DFT results

[r2SCAN] RbNb2WRe3Te6 (space group Pm): net spin moment = 0.00 Bohr magnetons per atom
[r²SCAN+rVV10] Gd6CoCl10 (space group P-1): maximum local magnetic moment = 7.03 Bohr magnetons, saturation magnetisation μ_0M_s = 0.00 T
[r2SCAN] CsCo2Se2 (space group I4/mmm): calculated density = 5.81 g/cc
[r2SCAN] K2MgCdBr6 (space group P21/c): net spin moment = 0.00 Bohr magnetons per atom
[PBE] elpasolite Cs2LiGdBr6: maximum local magnetic moment = 6.89 Bohr magnetons, saturation magnetisation μ_0M_s = 0.23 T, E(lowest non-FM order) − E(FM) = 0.0 meV per magnetic atom
[an optimally tuned hybrid with spin-orbit coupling] defect chalcopyrite ZnIn2Se4: calculated electronic band gap = 2.26 eV; vs lab value: band gap 1.82 eV (defect chalcopyrite, 298 K)
[r²SCAN+rVV10] TiSnF8 (space group P2/c): calculated density = 3.97 g/cc, atomisation energy per atom = 4.68 eV/atom
[r2SCAN] GdIrSn (space group P-62m): maximum local magnetic moment = 7.10 Bohr magnetons, saturation magnetisation μ_0M_s = 1.32 T, magnitude of the spin polarization at the Fermi level = 1 %, E(lowest non-FM order) − E(FM) = 4 meV per magnetic atom
[r²SCAN+D4] LuTeF7 (space group Cmme): calculated density = 5.67 g/cc
[HSEsol] CuInTe2 (space group I-42d): formation energy = -0.40 eV/atom; vs lab value: formation enthalpy -107.1 kJ/mol
[r²SCAN+rVV10] Bi2Cd2Se5 (space group P-3m1): V/N = 28.8 Å^3/atom
[r2SCAN] Re2RuRh2 (space group R3m): formation energy = -0.10 eV/atom
[r2SCAN] LaAgO3 (space group Pbcm): calculated density = 6.53 g/cc, energy relative to competing phases = -9 meV per atom, atomisation energy per atom = 5.06 eV/atom
[PBE] NaMn3O6 (space group P1): maximum local magnetic moment = 3.58 Bohr magnetons, saturation magnetisation μ_0M_s = 0.21 T, E(lowest non-FM order) − E(FM) = -62 meV per magnetic atom
[r2SCAN] YRu2P2 (space group I4/mmm): V/N = 15.6 Å^3/atom
[r2SCAN] Cs2RhTlH6 (space group Fm-3m): calculated density = 5.71 g/cc, energy relative to competing phases = 53 meV per atom, atomisation energy per atom = 2.54 eV/atom
[r2SCAN] BaBe2N2 (space group I4/mcm): calculated density = 4.53 g/cc, energy relative to competing phases = -109 meV per atom, atomisation energy per atom = 4.99 eV/atom
[the RPA on the volume (on PBEsol's orbitals)] Li3BO3 (space group P-1): equilibrium volume V_0 within the random phase approximation (RPA) = 9.33 Å^3/atom; vs lab value: Li3BO3 (P21/c): volume 8.74 Å³/atom (diffraction)
[r²SCAN+U+rVV10 fit to orders] Cs3Mo2Cl9 (space group P-3m1), transition: Néel: Curie–Weiss temperature Θ_CW from exchange parameters fitted to magnetic orderings = -119 K, width of the magnon spectrum from mapping the energies of magnetic orders onto a spin model = 17 meV, magnon speed from a fit to the energies of magnetic configurations = 7.8 km/s
[r²SCAN+rVV10] Th2OsI2 (space group R-3m): V/N = 33.3 Å^3/atom
[r²SCAN+rVV10] RhSeCl (space group P-3m1): V/N = 20.4 Å^3/atom
[r²SCAN+U] Rb7V2Cl4F7 (space group I4/mmm): calculated electronic band gap = 2.75 eV
[r²SCAN+rVV10] PbZnTeO6 (space group P42nm): calculated density = 7.66 g/cc, atomisation energy per atom = 3.95 eV/atom
[r2SCAN] AlB3O6 (space group P63mc): calculated density = 2.44 g/cc, energy relative to competing phases = 68 meV per atom, atomisation energy per atom = 6.61 eV/atom